Computed values

* xenotime-type scandium(III) phosphate: r2SCAN hole effective mass (harmonic mean over directions) 2.435 m₀
* ordered SnS0.4Se0.4Te0.2 [R3m]: r2SCAN volume per atom 27.6 Å^3/atom
* ZrTiVN4 [Cmc21]: WC electronic density of states near the Fermi level (within about 0.4 eV) 0.315 states/eV per atom
* Al2TaC2 [P63/mmc]: PET-OMat-S (machine-learned potential) lowest ω_opt(Γ) (< 0 if imaginary) 31.71 cm-1
* elemental sulfur [I4/mmm], at a pressure of 1 GPa: r2SCAN+D3(BJ) volume per atom 21.3 Å^3/atom; vs experiment: S (Fddd) at ambient pressure: volume = 25.76 Å³/atom (298 K, diffraction)
* RuHf6TeSe [P-6]: HSE06 formation energy from the elements -0.62 eV atom⁻¹
* platinum [Im-3m]: LDA electronic density of states near the Fermi level (within about 0.2 eV) 0.948 states/eV per atom, average Fermi velocity 6.907 10⁵ m/s
* Zn2Cu9Ge [P4/mmm]: WC electronic density of states near the Fermi level (within about 0.4 eV) 0.265 states/eV per atom
* Pb6H18F2N2Pd [C2/m]: rVV10 computed minimum direct band gap 1.122 eV
* Ga4AuAgLa4 [Cm]: PET-OMAD-S (machine-learned potential) GH 29.05 GPa, aggregate Young's modulus Y (VRH) 75.43 GPa, Poisson's ratio νH in the Hill approximation 0.298, speed of sound (longitudinal, polycrystalline) 3.570 km s⁻¹, isotropic aggregate VS 1.914 km s⁻¹, Debye temperature derived from elastic moduli 221.1 K
* MgPbSrH6 [P3m1], in the BaSrMgH6 lattice: r2SCAN GH 15.21 GPa, aggregate Young's modulus Y (VRH) 37.25 GPa, C11 55.50 GPa, C12 9.78 GPa, C13 7.92 GPa
* SiAs2O7 [P63/m]: HSE06 computed minimum direct band gap 5.341 eV
* TiMo5 [Cmmm]: PBEsol bulk modulus B0 253 GPa
* Ag7Ga [Fmmm]: PET-OMAD-S (machine-learned potential) bulk modulus B0 110 GPa
* MgHg2Hf3Ti3Ag3 [Cmm2], +1% uniaxial strain along [010], other dimensions held: r2SCAN mean nearest-neighbour (NN) spacing 2.897 Å, distance from magnesium to the closest atom in its first coordination shell 2.831 Å, maximum distance from Mg to its first-shell neighbors 3.127 Å
* RuRbS2 [C2/c], at a pressure of 1.5 GPa: HSE06 computed band gap Eg 0.00 eV
* Ag2Cu4MoTi [P-4m2]: PBEsol+DMFT largest lasting magnetic moment of any d shell in the paramagnetic regime 2.532 μB, maximum equal-time d-shell moment 2.981 μB
* ordered In0.8Al0.2As0.8Sb0.2 [Imm2]: GAM formation energy from the elements -0.01 eV atom⁻¹
* ZnCuSi2O6 [P3m1]: LDA electronic density of states near the Fermi level (within about 0.2 eV) 0.175 states/eV per atom, spin polarization near the Fermi level -87.92 %, largest on-site spin moment 0.610 μB
* Ra2LaOsO6 [Fm-3m], +1% biaxial strain in the (001) plane: PBEsol volume per atom 16.2 Å^3/atom
* SnPd4Ag [F-43m]: LDA computed band gap Eg 0.00 eV
* PdPt2IrSi4 [Pm], -1% (010) biaxial strain: PET-OMAD-S (machine-learned potential) volume per atom 14.5 Å^3/atom
* Pt7Ru2 [P-31m]: r2SCAN formation energy from the elements 0.02 eV atom⁻¹
* ordered Hf1.5Ti0.5CS [P-3m1], +2.4% (0001) biaxial strain: OFR2 computed band gap Eg 0.00 eV